Calculated properties

GW (G0W0@r2SCAN) run on K2CdSnBr6 (R3) finished: theoretical electronic band gap = 3.20 eV
hybrid DFT (HSE06) run on TiVGe (P4/nmm) finished: N(E) within ~0.2 eV of EF = 0.445 states/eV per atom
EAM (force field) run on Zr8Pt2AgAu (I4/mmm) finished: atomic volume = 21.4 Å³ per atom
B3LYP run on Li2MgSnSe3S (P1) finished: atomic volume = 25.8 Å³ per atom
PET-OMat-S (machine-learned potential) run on Ga2Al3P3As2 (Imm2) finished: frequency of the lowest Γ-point optical mode (negative values denote imaginary frequencies) = 79.53 1/cm
N12 run on NbIrCo2 (P4/mmm), biaxial ε∥ = +0.8%, (110) plane finished: atomic volume = 12.9 Å³ per atom
PET-MAD-S 1.6 (machine-learned potential) run on PtSnS (Pca21) finished: atomic volume = 19.5 Å³ per atom
hybrid DFT (HSE06) run on ZnTe (zinc telluride) (P6422), +6.75% [0001]/[1-100] shear strain finished: frequency of the lowest Γ-point optical mode (negative values denote imaginary frequencies) = 49.55 1/cm
SevenNet-0 (machine-learned potential) run on RbPbIrH6 (F-43m) (remark: doubtful: the cell is unstable against strain in DFT) finished: elastic stiffness constant C11 = 37.49 GPa, elastic stiffness constant C12 = 14.16 GPa, elastic stiffness constant C44 = -94.71 GPa
DFT (r2SCAN) run on SrMgRh2Ge2 (P-3m1), keeping the CaMgRh2Ge2 lattice finished: basal-plane resistivity due to electron-phonon scattering at 300 K = 13.26 uOhm cm, phonon contribution to the c-axis resistivity at 300 K = 54.78 uOhm cm, electron-phonon coupling constant λ = 0.382, electronic MFP λe (T = 300 K) = 8.149 nm
DFT (PBEsol) run on NaScW2O8 (I-4) (remark: doubtful) finished: reciprocal of the direction-averaged inverse hole effective mass = 2.078 m₀
DFT (r2SCAN) run on Ba4RhAsBrCl (P2/m) (remark: without LO-TO splitting) finished: highest optical phonon frequency at Γ = 153 1/cm
DFT-LDA run on GaAl4P2As3 (Imm2) (remark: doubtful) finished: me* = 0.34 m₀
M08-HX run on rhombohedral tetraaluminium tricarbide finished: theoretical electronic band gap = 4.60 eV [observed: band gap = 2.3 eV (single crystal, optical absorption)]
hybrid DFT (HSE06) run on Ni2CuSn (I4/mmm), biaxial ε∥ = -2%, (001) plane (remark: doubtful: it relaxed to a cell whose proportions differ from the given one's by over 8%; without LO-TO splitting) finished: highest optical phonon frequency at Γ = 237 1/cm
DFT (PBEsol) run on NbS (niobium(II) sulfide) (P-6m2), biaxial ε∥ = -2%, (10-10) plane (remark: without LO-TO splitting) finished: highest optical phonon frequency at Γ = 393 1/cm
optPBE-vdW run on tetragonal AISe, biaxial ε∥ = +1.5%, (110) plane finished: atomic volume = 29.8 Å³ per atom [observed: unstrained AgInSe2 (I-42d): volume = 27.27 Å³/atom (diffraction)]
EAM (force field) run on Ti4Fe (I4/m), +1.6% biaxial strain in the (001) plane (remark: without LO-TO splitting) finished: highest optical phonon frequency at Γ = 293 1/cm
SOGGA run on AgAlGeS4 (I-4) finished: atomic volume = 21.5 Å³ per atom
hybrid DFT (HSE06) run on Tl2BiOF5 (I4mm), keeping the Cs2BiOF5 lattice finished: mean NN distance = 2.223 Å, mean Tl-site bond distance (CN = 12) = 3.413 Å
vdW-DF-cx run on Mg3BN3 (magnesium boronitride) (P4/mmm), biaxial ε∥ = -1.5%, (001) plane finished: atomic volume = 10.5 Å³ per atom [observed: unstrained Mg3BN3 (P63/mmc): volume = 12.46 Å³/atom (diffraction)]
DFT (PBEsol) run on Nb2MoZn (P4/mmm), -0.75% [110] uniaxial strain (remark: doubtful) finished: Fermi velocity averaged over the Fermi surface = 4.090 10⁵ m/s
DFT (r2SCAN) run on Al5P2As2Bi (R3m), -1% biaxial strain in the (0001) plane finished: N(E) within ~0.2 eV of EF = 0.063 states/eV per atom, elastic strain energy = 2.272 meV atom⁻¹, average in-plane stress (tensile positive) = -1.562 GPa
hybrid DFT (HSE06) run on Pd2Sn2Se5S (Cm) (remark: doubtful: it includes the strain energy of another functional's geometry) finished: mixing enthalpy with respect to C2/m PdSnSe3 and C2/m PdSnS3 = -4.318 meV atom⁻¹
MACE-MPA-0 (machine-learned potential) run on AgInSTe (I212121) finished: atomic volume = 29.9 Å³ per atom
DFT (PBEsol) run on CuAl (P6/mmm), keeping the NiAl lattice finished: N(E) within ~0.2 eV of EF = 0.270 states/eV per atom
vdW-DF2 run on Sr2LaFeO6 (Fm-3m) (remark: not the ground state) finished: largest single-site spin moment (m_max) = 2.404 μ_B
DFT (PBEsol) run on InPO2S2 (P1) finished: heat of formation = -1.16 eV/atom
TM run on delta-Sb2Te, +0.8% [1-100] uniaxial strain finished: N(E) within ~0.2 eV of EF = 0.071 states/eV per atom
DFT (r2SCAN) run on In3Ga4As7 (R3m) finished: atomic volume = 25.2 Å³ per atom
SevenNet-l3i5 (machine-learned potential) run on ZnPb2SnTe4 (P2/m) (remark: without LO-TO splitting) finished: highest optical phonon frequency at Γ = 118 1/cm
DFT (r2SCAN) run on Ti6Cu2RuZn3 (Cmmm) finished: atomic volume = 14.8 Å³ per atom